[LAK] Hf4CN3 (space group Pm-3m): average DOS within approximately ±0.2 eV of the Fermi level = 0.247 states/eV per atom
[r2SCAN meta-GGA] rock-salt YAs (space group Fm-3m): V/N = 24.7 Å³ per atom; vs lab value: volume 24.21 Å³/atom (diffraction)
[DFT (PBEsol)] K1 Li1 (space group Pm-3m): V/N = 44.5 Å³ per atom
[r2SCAN meta-GGA] B2 PdCu, biaxial ε∥ = +3%, (110) plane: V/N = 13.7 Å³ per atom; vs lab value: unstrained PdCu (Pm-3m): volume 13.34 Å³/atom (diffraction)
[DFT (PBEsol)] Lu3TiH8 (space group Pm-3m): bulk elastic modulus = 108 GPa
[DFT-LDA] hafnium(II) chloride (HfCl2) (space group Fm-3m): V/N = 18.7 Å³ per atom
[r2SCAN meta-GGA] Nb2Si2C3 (space group I4/mmm): formation energy = 0.41 eV atom⁻¹
[DFT (PBEsol)] In1 N3 Sc1 Y1 (space group I4mm): formation energy = -1.22 eV atom⁻¹